Computed values

formula  symmetry  system  functional  remark  result  experiment
anatase TiO2 with 1 Pb for Ti and 2 interstitial H in 8 formula units  -  lowest arrangement found, stress-free, space group P2, the ideal anatase cell's axes a ≤ b  DFT-LDA  not checked against measurements  lattice parameter a 3.705 Å; unit cell parameter b 3.705 Å; cell parameter along the c axis 10.639 Å; formula unit volume Vfu 36.49 Å3; greatest deviation of any interaxial angle from 90° 1.3 °  -
hexagonal HfCo₃B₂  P6/mmm  -  r²SCAN  the lattice has imaginary phonons at 295 K in one or more functionals  lattice parameter a 4.789 Å; unit-cell edge length c 3.028 Å  a = 4.84, c = 3.036 Å (diffraction)
AlN, layered hexagonal, buckling suppressed by constraint, cation-site dopants Be (12.5%) and Si (12.5%)  -  zero stress, one Al₃₆Be₆Si₆N₄₈ special quasirandom structure (SQS)  r²SCAN  not checked against measurements  lattice parameter a 3.226 Å; unit-cell edge c 4.159 Å  -
gadolinium-doped AlN, hexagonal BN-like polymorph with planarity enforced, 8.33% cation-site doping  -  in-plane cell vectors of the wurtzite phase's (0001) plane scaled by -3% biaxial strain, one special quasi-random Al₄₄Gd₄N₄₈ cell  GGA-PBEsol  not checked against measurements  lattice parameter a 3.081 Å; unit-cell edge c 5.322 Å  -
wurtzite ZnO with Mg on 66.7% of the cation sites  -  (0001) film at 0% biaxial strain, one quasi-random Mg32Zn16O48 cell  GGA-PBEsol  not checked against measurements  lattice parameter a 3.267 Å; unit-cell edge c 5.124 Å  -
layered hexagonal (held flat) Al0.75Sc0.25N with B on 2.08% of the cation sites  -  stress-free, one quasi-random Al35Sc12BN48 cell  GGA-PBEsol  not checked against measurements  lattice parameter a 3.379 Å; unit-cell edge c 4.269 Å  -
tetragonal SrSnP  P4/nmm  -  r²SCAN  without dispersion, so weakly bound layers or chains may lie too far apart  lattice parameter a 4.379 Å; unit-cell edge length c 8.980 Å  a = 4.345, c = 8.942 Å (NbCrN type)
layered hexagonal GaN constrained to remain unbuckled with Sc/(total cations) = 16.7% and the dopants filling entire cation rows along the c direction  -  σ = 0, Ga₄₀Sc₈N₄₈ supercell  r2SCAN+rVV10  -  lattice parameter a 3.379 Å; unit-cell edge c 4.596 Å  -
La,Sc-codoped polar orthorhombic (Pca2_1) Hf₀.₅Zr₀.₅O₂ with La on 3.12% and Sc on 3.12% of the cation sites and compensating vacancies on 1.56% of the O sites  -  zero stress, one Hf₁₅Zr₁₅LaScO₆₃ special quasirandom structure (SQS)  DFT-LDA  not checked against measurements  lattice parameter a 5.204 Å; b-axis lattice parameter 5.003 Å; unit-cell edge c 5.036 Å  -
B-substituted wurtzite Ga₀.₇₅Sc₀.₂₅N (8.33% cation-site substitution)  -  zero stress, one Ga₃₂Sc₁₂B₄N₄₈ special quasirandom structure (SQS)  GGA-PBEsol  not checked against measurements  lattice parameter a 3.248 Å; unit-cell edge c 5.131 Å  -
cubic zinc-blende ZnO with 16.7% of the cations substituted by Cd  -  zero stress, one Zn₄₀Cd₈O₄₈ special quasirandom structure (SQS)  DFT-LDA  not checked against measurements  lattice parameter a 4.569 Å  -
Sr/Hf co-substituted wurtzite GaN with cation-site fractions of 12.5% Sr and 12.5% Hf  -  zero stress, one Ga₃₆Sr₆Hf₆N₄₈ special quasirandom structure (SQS)  DFT-LDA  not checked against measurements  lattice parameter a 3.300 Å; unit-cell edge c 5.266 Å  -
In-substituted wurtzite Al₀.₆₇Sc₀.₃₃N (16.7% cation-site substitution)  -  zero stress, one Al₂₄Sc₁₆In₈N₄₈ special quasirandom structure (SQS)  GGA-PBEsol  not checked against measurements  lattice parameter a 3.328 Å; unit-cell edge c 5.131 Å  -
tetragonal CaNi₂Ge₂  I4/mmm  -  RPBE  -  lattice parameter a 4.1449 Å; unit-cell edge length c 10.1247 Å  -
wurtzite-phase Al₀.₈₃Sc₀.₁₇N in which 2.08% vacancies on the cation sublattice are compensated by 2.08% vacancies on the nitrogen sublattice  -  zero stress, one Al₃₉Sc₈N₄₇ special quasirandom structure (SQS)  HSE  -  lattice parameter a 3.187 Å; unit-cell edge c 4.995 Å  -
orthorhombic TaIrSi  Pnma  cell setting with b < a < c  r²SCAN  -  lattice parameter a 6.400 Å; unit-cell parameter b 3.781 Å; unit-cell edge length c 7.276 Å  a = 6.381, b = 3.787, c = 7.268 Å (diffraction, on the paper's own axes)
Hf₀.₅Zr₀.₅O₂ (polar orthorhombic Pca2₁) doped with Sc on 6.25% of the cation sublattice and charge-balanced by vacancies on 1.56% of O sites  -  (111) thin film under -2% biaxial strain, one quasirandom Hf₁₅Zr₁₅Sc₂O₆₃ supercell  DFT-LDA  not checked against measurements  lattice parameter a 5.139 Å; b-axis lattice parameter 4.959 Å; unit-cell edge c 5.003 Å  -
Ca/Ti co-doped rocksalt AlN with 8.33% Ca and 8.33% Ti on the cation sites  -  zero stress, one Al₄₀Ca₄Ti₄N₄₈ special quasirandom structure (SQS)  r²SCAN  not checked against measurements  lattice parameter a 4.140 Å  -
wurtzite Al0.67Sc0.33N with Y on 12.5% of the cation sites  -  stress-free, one quasi-random Al26Sc16Y6N48 cell  GGA-PBEsol  not checked against measurements  lattice parameter a 3.374 Å; unit-cell edge c 4.963 Å  -
cubic zinc-blende Al₀.₇₅Sc₀.₂₅N with 8.33% of the cations substituted by Ga  -  zero stress, one Al₃₂Sc₁₂Ga₄N₄₈ special quasirandom structure (SQS)  DFT-LDA  -  lattice parameter a 4.467 Å  -
polar orthorhombic (Pca21) HfO2 with La on 6.25% of the cation sites, Sc on 6.25% of the cation sites and compensating vacancies on 3.12% of the O sites  -  stress-free, one quasi-random Hf28La2Sc2O62 cell  GGA-PBEsol  not checked against measurements  lattice parameter a 5.244 Å; b-axis lattice parameter 5.035 Å; unit-cell edge c 5.092 Å  -
rock salt Al0.67Sc0.33N with Lu on 2.08% of the cation sites  -  stress-free, one quasi-random Al31Sc16LuN48 cell  GGA-PBEsol  not checked against measurements  lattice parameter a 4.228 Å  -
polar orthorhombic (Pca21) Hf0.5Zr0.5O2  -  (111) film at +2% biaxial strain, one quasi-random Hf16Zr16O64 cell  GGA-PBEsol  not checked against measurements  lattice parameter a 5.290 Å; b-axis lattice parameter 5.076 Å; unit-cell edge c 5.088 Å  -
Mg/Zr co-substituted wurtzite GaN with cation-site fractions of 12.5% Mg and 12.5% Zr  -  zero stress, one Ga₃₆Mg₆Zr₆N₄₈ special quasirandom structure (SQS)  HSE  not checked against measurements  lattice parameter a 3.269 Å; unit-cell edge c 5.199 Å  -